| Crystal | Symmetry | Case | lab value | Method | Remark | Work function [eV] |
|---|---|---|---|---|---|---|
| MoN | - | (11$\bar{2}$0) slab, about 9 Å thick, with Nb for the outermost Mo | - | DFT (PBEsol) | - | 4.03 |
| orthorhombic WTi | Cmmm | (0 1 0) surface, 9.1 Å film | - | optB88-vdW | - | 4.80 |
| NbN | - | (11$\bar{2}$0) slab, about 7 Å thick, with Ta for the outermost Nb | - | optB86b-vdW | - | 4.68 |
| L12 Rh$_3$Hf | - | (1 1 1) surface, 9.0 Å film | - | DFT (r2SCAN) | - | 4.60 |
| orthorhombic CoZrH$_3$ | Cmcm | (1 0 0) surface, 3.5 Å film | - | DFT (PBE) | - | 3.40 |
| gamma-TiCu | P4/nmm | (001) surface, 5.8 Å film | - | rev-vdW-DF2 | - | 3.83 |
| trigonal NiCoRu | P3m1 | (11$\bar{2}$0) surface, 6.5 Å film | - | DFT (PBEsol) | - | 4.60 |
| monoclinic NiCoGeSi | P2$_1$/m | (0 1 0) surface, 4.9 Å film | - | DFT (PBEsol) | - | 4.75 |
| ZrTaC2 | R-3m | (10-10) surface, 4.7 Å film | - | DFT (PBE) | - | 4.19 |
| MoGeSi | I4mm | (100) surface, 6.6 Å film | - | DFT (LDA) | - | 4.89 |
| rhombohedral AuPt | R$\bar{3}$m | (10$\bar{1}$0) surface, 6.5 Å film | - | DFT (r2SCAN) | - | 5.56 |
| TaV2Nb3N6 | P-62m | (10-10) surface, 4.3 Å film | - | MS2 | - | 3.84 |
| α-Ta$_2$C | P$\bar{3}$m1 | (11$\bar{2}$0) surface, 6.2 Å film | - | DFT (PBEsol) | - | 3.68 |
| rhombohedral WVCN | R3m | (11$\bar{2}$0) surface, 7.6 Å film | - | DFT (r2SCAN) | - | 4.16 |
| orthorhombic NiCoSi$_4$ | Pmmn | (1 0 0) surface, 7.5 Å film | - | DFT (PBEsol) | - | 5.06 |
| AuCd3 | Pm-3m | (111) surface, 9.8 Å film | - | DFT (PBE) | - | 4.33 |
| hexagonal FeCo | P$\bar{6}$m2 | (11$\bar{2}$0) surface, 6.1 Å film | - | DFT (PBEsol) | - | 4.11 |
| orthorhombic FeB | Cmcm | (0 0 1) surface, 5.9 Å film | FeB (Pnma): work function = 3.6 eV | DFT (PBE) | - | 4.76 |
| hexagonal Ge$_3$C | P$\bar{6}$m2 | (11$\bar{2}$0) surface, 3.6 Å film | - | DFT (PBE) | - | 4.34 |
| NaCO2 | P21/c | (001) surface, 15.6 Å film | - | r²SCAN+rVV10 | - | 4.56 |
| Al$_2$RhRu | - | (110) slab, about 10 Å thick, with Ge for the outermost Al | - | vdW-DF-cx | - | 4.75 |
| tetragonal SnSb | I$\bar{4}$m2 | (1 0 0) surface, 8.9 Å film | - | DFT (PBEsol) | - | 4.36 |
| Fe2CoAu | Pmmm | (110) surface, 8.7 Å film | - | DFT (LDA) | - | 5.26 |
| rhombohedral C | R$\bar{3}$m | isolated sheet, 4 layers | C (graphene monolayer, P63/mmc): work function = 4.47 eV (monolayer, UPS) | rev-vdW-DF2 | doubtful | 4.44 |